First-principles data

monoclinic LiIr(SO4)2 (C2/m) | DFT-HSE06 | computed least direct gap 3.65 eV | computed band gap with spin-orbit coupling 3.62 eV | computed least direct gap with spin-orbit coupling 3.63 eV
trigonal AlWReO8 (P3m1) | DFT-HSE06 | computed least direct gap 4.62 eV | computed band gap with spin-orbit coupling 4.52 eV | computed least direct gap with spin-orbit coupling 4.57 eV
monoclinic La2GeRuO8 (C2) | DFT-HSE06 | computed least direct gap 2.05 eV
monoclinic KGd(SO4)2·H2O (P2_1/c) | DFT-HSE06 | computed least direct gap 7.45 eV
cubic Ca6SnO8 (Fm-3m) | GW (G0W0 from r2SCAN) | computed least direct gap 5.69 eV | quasiparticle weight at valence top 0.78 | quasiparticle weight at conduction bottom 0.85 | computed band gap with spin-orbit coupling 5.68 eV | computed least direct gap with spin-orbit coupling 5.68 eV
KNaPrTaO5 (P4/nmm) | DFT-HSE06 (remark: 4f levels left out) | computed least direct gap 4.91 eV | computed band gap with spin-orbit coupling 4.91 eV | computed least direct gap with spin-orbit coupling 4.91 eV
orthorhombic cobalt chromate (Pnma) | DFT-HSE06 | computed least direct gap 2.52 eV
SrCuCrSe3 (P21/m) | DFT-r2SCAN | computed least direct gap 0.43 eV
MgIn2Te4 (R-3m) | DFT-HSE06 | computed least direct gap 0.99 eV | computed band gap with spin-orbit coupling 0.71 eV | computed least direct gap with spin-orbit coupling 0.71 eV
monoclinic C12H8N2O6U (Cc) | DFT-HSE06 | computed least direct gap 4.09 eV | computed band gap with spin-orbit coupling 3.86 eV | computed least direct gap with spin-orbit coupling 3.86 eV
monoclinic K3Nd3P4S16 (C2/c) | DFT-HSE06 (remark: 4f levels left out) | computed least direct gap 3.45 eV
orthorhombic MgZn2O3 (Immm) | DFT-HSE06 | computed least direct gap 4.31 eV | computed band gap with spin-orbit coupling 3.55 eV [observed: MgZn2O3 (alloy, P63mc): band gap 3.99 eV (film, optical transmission)]